Within PET-OMat-S (machine-learned potential), In2AuSb3 in Imm2 is found to have a mean atomic volume of 34.3 Å³/atom.

Within LDA, rhombohedral MgTi in R-3m, no. 166 is found to have a mean atomic volume of 17.9 Å³/atom.

Within rigid-ion Morse (force field), tetragonal Sr2SnTiO6 in P4/mmm, no. 123 (at 3 GPa) is found to have a mean atomic volume of 12.5 Å³/atom.

Within PBE+U, orthorhombic EuY2Pt3Ge3 in Imm2, no. 44 is found to have a mean atomic volume of 20.3 Å³/atom.

cubic RbGaO2 in Fd-3m, no. 227 (at 5 GPa) was studied in r²SCAN, where its mean atomic volume equals 17.4 Å³/atom.

orthorhombic GeS in Pnma, no. 62 ((100) biaxial strain, ε = +3%) was studied in LDA, where its mean atomic volume equals 20.0 Å³/atom. As measured, unstrained GeS (Pnma) has a volume of 20.48 Å³/atom (diffraction).

Within PET-OMAD-S (machine-learned potential), Mg3ZnO4 in P3m1 (+1.5% biaxial strain in the (11-20) plane) is found to have a mean atomic volume of 12.1 Å³/atom.

Within GGA-PBEsol, hexagonal CrMoNi6 in P-6m2, no. 187 (at 2.5 GPa) is found to have a mean atomic volume of 11.0 Å³/atom.

Within GGA-PBEsol, orthorhombic GaAlNP in Pmm2, no. 25 is found to have a mean atomic volume of 15.1 Å³/atom.

Within r²SCAN, Ga3Al3P4As2 in Pmm2 is found to have a mean atomic volume of 21.2 Å³/atom.

tetragonal PbSnHf2O6 in P4/mmm, no. 123 was studied in GGA-PBE, where its mean atomic volume equals 14.1 Å³/atom.

Within GGA-PBE, scheelite-type NaO4I ((001) biaxial strain, ε = +1.5%) is found to have a mean atomic volume of 15.3 Å³/atom. In the lab, unstrained NaO4I (I41/a) shows a volume of 14.18 Å³/atom (diffraction).

Within GGA-PBEsol, CsCl-type NiSi is found to have a mean atomic volume of 11.0 Å³/atom. Experimentally, NiSi (Pnma) has a volume of 12.15 Å³/atom (diffraction).

Within rev-vdW-DF2, face-centered cubic Au is found to have a mean atomic volume of 17.5 Å³/atom. When it is measured, the volume is 16.88 Å³/atom (293 K, diffraction).

InLiO in P4/mmm was studied in SevenNet-0 (machine-learned potential), where its mean atomic volume equals 13.9 Å³/atom.

trigonal Ag6TeSe5 in P3m1, no. 156 ((0001) biaxial strain, ε = -4.5%) was studied in MACE-MPA-0 (machine-learned potential), where its mean atomic volume equals 25.8 Å³/atom.